Computed values

formula  space group  observed  method  remark  calculated band gap [eV]
BaInAlTe4  I222, #23  -  DD-r2SCANH with spin-orbit coupling  -  1.95
Ag2MnSnS4  Pmn21  Ag2MnSnS4 (monoclinic): band gap = 2.0 eV  r²SCAN  -  1.02
cubic perovskite AgMgF3  -  -  HSE  -  4.24
In2MoO4(TeO3)2  P21/c  -  HSE  -  3.97
chalcopyrite zinc germanium nitride  -  ZnGeN2 (Pna21): band gap = 3.2 eV (powder, diffuse reflectance at room temperature)  DD-r2SCANH with spin-orbit coupling  -  3.35
TaS3  C2/m  TaS3 (orthorhombic, C2221): band gap = 0.14 eV (Peierls gap 2Δ of the charge-density-wave state)  HSE  -  0.00
LiSiB  P63mc, #186  -  HSE  -  1.30
KC3O5N4H  P-1, #2  -  HSE  -  3.84
Sc2GeTe  R-3m, #166  -  r2SCAN+rVV10  -  0.00
AgIn3Sb2Te2  P-4m2, #115  -  r2SCAN+rVV10  without spin-orbit coupling  0.10
ordered Rb0.5Li0.5Br  Cmcm, #63  -  HSE  -  5.57
(H3O)I  R3m, #160  -  r2SCAN+rVV10  -  4.32
CsAsCl4  Pbcm, #57  -  r²SCAN  -  3.48
rubidium aluminum sulfate  P-3, #147  -  HSE  -  7.96
La2WO6  I-42m  -  PBE0  -  6.45
Sr4Nb5O15  C2/m, #12  -  r²SCAN  -  0.00
AlCrF6  Fm-3m, #225  -  HSE  -  5.29
LiGeSbTe3  P3m1, #156  -  QSGW  -  1.17
SrCu3Mn4O12  Im-3  -  r2SCAN+U  -  0.00
Cu3AsO4  P-3m1, #164  -  HSE  -  1.52
PuNi3-type ThFe3  R-3m  -  r²SCAN  -  0.00
KSrCl3  R-3, #148  -  HSE  -  6.73
Ca5Si2N6  C2/c, #15  -  HSE  -  3.34
Ca4AuGa3  Pmm2, #25  -  r²SCAN  -  0.00
MoTe2O7  P21/c  -  HSE  -  4.04
ZrRhSn  P-62c  -  r²SCAN  -  0.00
BiAlS3  P21/m  -  GW (G0W0 from HSE06)  -  2.27
LiLaO2  P21/c, #14  -  HSE  -  5.19
BaBi2W4O16  C2/c, #15  -  HSE  -  4.44
SrBiO3  P21/c, #14  -  DD-r2SCANH with spin-orbit coupling  -  1.31
Hg2SnSiP4  I-4  -  HSE  -  1.17
Ba10GdY4Cu15O35  Pmmm, #47  -  r²SCAN  -  0.00